According to GGA-PBEsol, TiMn2CdO6 (#146) has a V/N of 10.7 Å3/atom.

According to PET-MAD-S 1.6 (machine-learned potential), IrNaK2F6 (#225) has a V/N of 14.7 Å3/atom.

At the N12 level, Zr2CN (#156) shows a V/N of 12.1 Å3/atom.

According to HSE06, Zn4La4As3P (#44) has a V/N of 22.1 Å3/atom.

According to HISS+SOC, CdZnSSe (P-6m2) has a V/N of 19.6 Å3/atom.

According to MACE-MPA-0 (machine-learned potential), SnAg2Ba2As (#187) has a V/N of 30.9 Å3/atom.

At the PET-OMat-S (machine-learned potential) level, PtSr2P (#38) shows a V/N of 26.8 Å3/atom.

According to r²SCAN, BiZnSr2As (#36) has a V/N of 31.1 Å3/atom.

According to TM, SnGaKS4 (#82) (+0.75% biaxial strain in the (001) plane) has a V/N of 27.0 Å3/atom.

At the r²SCAN level, BiVO5 (#15) (+0.75% biaxial strain in the (001) plane) shows a V/N of 15.9 Å3/atom.

According to GGA-PBEsol, Co3FeB2 (#42) has a V/N of 8.5 Å3/atom.

According to GGA-PBEsol, MgZn6S7 (R3m) has a V/N of 19.7 Å3/atom.

At the SevenNet-l3i5 (machine-learned potential) level, LaAg2GeSi (I4mm) shows a V/N of 20.7 Å3/atom.

According to HSE06, NiRu2Mo (#123) has a V/N of 13.0 Å3/atom.

According to r²SCAN, GaCo2Ru (#225) has a V/N of 12.4 Å3/atom.

At the GGA-PBEsol level, GaInTe5 (#82) shows a V/N of 31.7 Å3/atom.

According to GGA-PBEsol, AuLaSb2 (#129) has a V/N of 25.3 Å3/atom. As measured, it has a volume of 25.66 Å³/atom (diffraction).

According to HSE06, PdBaTe (#109) has a V/N of 29.5 Å3/atom.

At the LDA level, CaBa2B2O6 (#166) shows a V/N of 13.0 Å3/atom. When CaBa2B2O6 (C2/m) is measured, the volume is 13.76 Å³/atom (diffraction).

At the HSE06 level, AlInO2 (#33) shows a V/N of 16.2 Å3/atom.

According to MACE-MPA-0 (machine-learned potential), AlAg2 (#36) has a V/N of 17.4 Å3/atom.

At the r²SCAN level, Ru2YP2 (#69) shows a V/N of 15.6 Å3/atom.

At the HSE06+D3(BJ) level, Hg3CdO4 (#6) (-2% biaxial strain in the (010) plane) shows a V/N of 14.9 Å3/atom.

At the r²SCAN level, GaTiCa (#129) shows a V/N of 23.1 Å3/atom.